DFT results

Compound & Space group & Method & Result & measured \\
\hline
RuP & Pnma & Meep, on r2SCAN & wire-grid PER at 365 nm 37.2 dB; transmission of the wire grid at 365 nm 63 % & - \\
Ca2Nb2O7 & Cmcm & r2SCANh & V/N 13.2 Å³/atom & Ca2Nb2O7 (Pna21): volume 12.73 Å³/atom (293 K, diffraction) \\
Na2ZnO2 & P2_1/c & r²SCAN & theoretical density 3.68 g cm⁻³; decomposition energy (negative if stable) -4 meV per atom; atomization energy per atom 3.40 eV per atom & - \\
Aurivillius-phase SrBi2Ta2O9 & Cmc2_1 & MPB, on r2SCAN with the gap of HSE06 & min. pitch of two adjacent waveguides operating at 633 nm 896 nm & - \\